DFT results

1. ordered Zr$_{0.5}$Ti$_{0.5}$Pt$_5$P in #139: PET-MAD-S 1.6 (machine-learned potential) bulk modulus K 195 GPa
2. Zr$_2$TaSb in #123: PET-OMat-S (machine-learned potential) bulk modulus K 122 GPa
3. W8Pt in I4/mmm: r2SCAN bulk modulus K 310 GPa
4. Au$_7$Ag$_2$ in #162: r2SCAN bulk modulus K 144 GPa
5. Ca$_2$MgO$_3$ in #71: MACE-MPA-0 (machine-learned potential) bulk modulus K 111 GPa
6. PoBiBr in #156: PET-MAD-S 1.6+D3(BJ) (machine-learned potential) bulk modulus K 25 GPa
7. Zr$_2$Ni$_3$Cu$_3$ in #155: MACE-MPA-0 (machine-learned potential) bulk modulus K 147 GPa
8. La$_6$Bi$_3$PTe$_2$ in #12: PET-MAD-S 1.6 (machine-learned potential) bulk modulus K 47 GPa
9. Ti$_5$Nb$_4$Al in #123: PBEsol bulk modulus K 137 GPa
10. CdZn$_5$SSe$_5$ in #156: Stillinger-Weber (force field) bulk modulus K 64 GPa
11. BaRhIrSn$_2$ in #129: SevenNet-l3i5 (machine-learned potential) bulk modulus K 87 GPa
12. BaBiS$_3$ in #221: HSE06 bulk modulus K 57 GPa
13. Ti4ZrC2Se in P-6m2: PET-MAD-S 1.6 (machine-learned potential) bulk modulus K 128 GPa
14. Ti$_2$TaAl in #123: PBEsol bulk modulus K 134 GPa
15. SrMg$_4$O$_5$ in #12: MACE-MPA-0 (machine-learned potential) bulk modulus K 87 GPa
16. AgNiSn in #216: r2SCAN bulk modulus K 106 GPa
17. wurtzite HgTe in #186: AM05 bulk modulus K 41 GPa; vs experimental value: HgTe (zincblende, F-43m): bulk modulus 42.3 GPa
18. CeNi in #221: r2SCAN bulk modulus K 87 GPa; vs experimental value: CeNi (Cmcm): bulk modulus 25 GPa (295 K, powder X-ray diffraction under pressure)
19. Ti$_2$AlC MAX phase in #194: HSE06 bulk modulus K 153 GPa; vs experimental value: bulk modulus 144 GPa (polycrystal, ultrasonic speeds of sound)
20. InAl$_5$SbAs$_5$ in #25: PBEsol bulk modulus K 66 GPa
21. PuAsTe in #129: SevenNet-l3i5 (machine-learned potential) (remark: doubtful: it relaxed to a cell whose proportions differ from the given one's by over 8%) bulk modulus K 69 GPa
22. HgInPS in #160, on the lattice of HgInPSe: PBEsol bulk modulus K 46 GPa
23. ordered MnFe$_2$Si$_{0.5}$Ge$_{0.5}$ in #123: r2SCAN (remark: doubtful: it relaxed to a cell whose proportions differ from the given one's by over 8%) bulk modulus K 157 GPa
24. Pb7SnTe8 in Fm-3m: SOGGA bulk modulus K 47 GPa